DFT-r2SCAN gives a random solid solution of Co<sub>0.5</sub>Cr<sub>0.5</sub>Si [P2<sub>1</sub>3, No. 198] a volume of 11.4 Å^3/atom.
r2SCAN+rVV10 predicts that BaBi2F12 [P1] has a volume of 15.4 Å^3/atom.
Measurements on Po (Pm-3m) find a volume of 37.43 Å³/atom (283 K, diffraction). r2SCAN+rVV10 predicts that polonium [Pm-3m, No. 221] has a volume of 36.5 Å^3/atom.
r2SCAN+rVV10 gives a random solid solution of ZnSn<sub>0.75</sub>Ge<sub>0.25</sub>As<sub>2</sub> [I-42d, No. 122] a volume of 24.3 Å^3/atom.